| Formula | Space group | System | Method | Remark | Result | expt. |
|---|---|---|---|---|---|---|
| rhombohedral Fe7Cr6 | R-3m | - | DFT (r2SCAN) | doubtful | density of states within about 0.4 eV of the Fermi level 0.992 states/eV per atom; spin polarisation near the Fermi level -0.62 %; largest spin moment on one atom 2.234 μB | - |
| BaN6 | P21/m | - | DFT-PBEsol | - | shear modulus (Hill average) 12.71 GPa; Young's modulus (Hill average) 34.38 GPa; Poisson's ratio (Hill average) 0.353; longitudinal speed of sound in a polycrystal 4.096 km/s; transverse speed of sound in a polycrystal 1.954 km/s | - |
| Co2FeB2 | P4/mbm | - | LAK | doubtful: it relaxed to a cell whose proportions differ from the given one's by over 8% | volume 8.9 Å³/atom | - |
| monoclinic BaSrBi4O12 | C2/m | - | mBJ | doubtful | hole mass (harmonic mean over directions) 5.046 m_e | - |
| orthorhombic VMo3B4 | Cmc21 | Cmc21 order with 50% unlike pairs | PET-OMAD-S (machine-learned potential) | - | volume 9.9 Å³/atom | - |
| orthorhombic CrCo2 | Cmcm | +2% biaxial strain in the (001) plane | MEAM (force field) | - | volume 11.4 Å³/atom | - |
| tetragonal Ga2Te3 | I41md | - | r²SCANh | - | calculated band gap 1.65 eV | Ga2Te3 (F-43m): band gap = 1.08 eV (optical absorption edge) |
| orthorhombic SnIn2GeP4 | Fmm2 | +3% biaxial strain in the (001) plane, other dimensions held | DFT (r2SCAN) | - | mean distance to the nearest neighbour 2.477 Å; shortest distance from Ge to its first shell of neighbours 2.379 Å; longest distance from Ge to its first shell of neighbours 2.397 Å | - |
| orthorhombic Pb3STe2 | Immm | +3% biaxial strain in the (010) plane | mTASK | - | hole mass (harmonic mean over directions) 0.162 m_e | - |
| tetragonal Cl | I4/m | - | rev-vdW-DF2 | doubtful: two programs disagree under rev-vdW-DF2 | calculated band gap 1.99 eV | - |
| BaSn2 | P6/mmm | - | PBEsol+SOC | doubtful | mean Fermi velocity 5.347 10⁵ m/s | - |
| cubic ScPd2 | Fd-3m | - | DFT-PBEsol | - | shear modulus (Hill average) 59.40 GPa; Young's modulus (Hill average) 157.9 GPa; elastic constant C11 206.4 GPa; elastic constant C12 127.4 GPa; elastic constant C44 78.11 GPa; Poisson's ratio (Hill average) 0.329 | - |
| SbPbF7 | P-1 | at 2 GPa | r²SCAN+rVV10 | - | hole mass (harmonic mean over directions) 2.876 m_e | - |
| VPt2S2Se4 | P-3m1 | no spin | LDA (VWN) | doubtful: it includes the strain energy of another functional's geometry | energy relative to the ferromagnetic start 214.1 meV per V atom | - |
| orthorhombic Ru3CuPtNi7 | Pmmm | on the lattice of Fe3CuPtNi7 | BEEF-vdW | - | density of states within about 0.4 eV of the Fermi level 1.729 states/eV per atom | - |
| rhombohedral Co2Cu3 | R-3m | - | hybrid DFT (HSE06) | - | volume 11.9 Å³/atom | - |
| tetragonal TiIr2Al5 | I4/mmm | - | MACE-MPA-0 (machine-learned potential) | - | elastic constant C44 81.52 GPa; Poisson's ratio (Hill average) 0.250; longitudinal speed of sound in a polycrystal 5.695 km/s; transverse speed of sound in a polycrystal 3.287 km/s; elastic Debye temperature 440.6 K | - |
| monoclinic MgZn7O8 | Cm | -1.6% biaxial strain in the (100) plane | vdW-DF-C09 | - | hole mass (harmonic mean over directions) 0.669 m_e | - |
| hexagonal Sr3Sb2P | P-62m | +1.2% shear strain between [1-100] and [11-20] | hybrid DFT (HSE06) | - | mean distance to the nearest neighbour 2.936 Å; shortest distance from P to its first shell of neighbours 2.314 Å; longest distance from P to its first shell of neighbours 2.314 Å | - |
| SnGe4Se3Te2 | I4mm | - | DFT (LDA) | doubtful: it includes the strain energy of another functional's geometry | formation energy -0.21 eV/atom | - |
| monoclinic KRbCd2Ir2Cl12 | C2 | -1% uniaxial strain along [100] | DFT-PBEsol | - | volume 28.3 Å³/atom | - |
| orthorhombic VNiSi | Pnma | - | DFT (r2SCAN) | - | lattice constant a 5.972 Å; lattice constant b 3.489 Å; lattice constant c 6.886 Å; density 6.375 g/cm³; mean distance to the nearest neighbour 2.330 Å; shortest distance from Ni to another atom 2.243 Å | a = 5.956 Å (powder, Guinier X-ray diffraction, on the paper's own axes) |
| orthorhombic RhPtCu2Al2 | Fmm2 | - | PET-OMAD-S (machine-learned potential) | - | lowest optical phonon at the zone centre (negative if imaginary) -128.8 cm⁻¹ | - |
| tetragonal NaLiBeGeSe4 | I-4 | +1% uniaxial strain along [001] | SCAN0 | - | calculated smallest direct gap 4.324 eV | - |